DFT-PBE predicts that CsCu$_{2}$Se$_{2}$ in I4/mmm has a mean atomic volume of 24.7 Å³ per atom. DFT (r2SCAN) gives rhombohedral NdOF in R$\bar{3}$m a mean atomic volume of 14.9 Å³ per atom. As measured, it has a volume of 14.74 Å³/atom (diffraction). r2SCAN+rVV10 gives Sc$_{2}$RePt in Fm$\bar{3}$m a mean atomic volume of 16.9 Å³ per atom. r2SCAN+D4 gives TiO$_{2}$ in P4/nmm a mean atomic volume of 10.5 Å³ per atom. As measured, TiO2 (P42/mnm) has a volume of 10.39 Å³/atom (diffraction). r2SCAN+rVV10 predicts that LaRhH in Cmcm has a mean atomic volume of 17.5 Å³ per atom. DFT (r2SCAN) gives CuZn$_{2}$ScS$_{4}$ in P3m1 a mean atomic volume of 18.8 Å³ per atom. DFT-PBE predicts that LiPt$_{7}$ in Fm$\bar{3}$m has a mean atomic volume of 15.1 Å³ per atom. Experiment gives it a volume of 14.41 Å³/atom (diffraction). DFT (r2SCAN) gives MgHfPd in P4/nmm a mean atomic volume of 18.4 Å³ per atom. DFT (r2SCAN) predicts that Cd(IO$_{3}$)$_{2}$ in C2/c has a mean atomic volume of 15.1 Å³ per atom. When Cd(IO3)2 (P212121) is measured, the volume is 15.86 Å³/atom (diffraction). DFT (r2SCAN) predicts that Ba2CaH6 in P-62m has a mean atomic volume of 15.7 Å³ per atom. DFT (r2SCAN) gives Re$_{10}$Ga$_{11}$Si$_{9}$ in P4 a mean atomic volume of 13.7 Å³ per atom. DFT (r2SCAN) predicts that LaGeSbO$_{6}$ in P312 has a mean atomic volume of 13.3 Å³ per atom. DFT (r2SCAN) predicts that LaPt2Ge2 in I4/mmm has a mean atomic volume of 19.7 Å³ per atom. DFT (r2SCAN) gives NaMgAsO$_{4}$ in Pnma a mean atomic volume of 11.6 Å³ per atom. r2SCAN+rVV10 predicts that CsSbF$_{6}$ in R$\bar{3}$ has a mean atomic volume of 17.1 Å³ per atom. Experiment gives it a volume of 18.62 Å³/atom (diffraction). DFT (r2SCAN) gives Ba2ThO4 in Pbam a mean atomic volume of 19.3 Å³ per atom.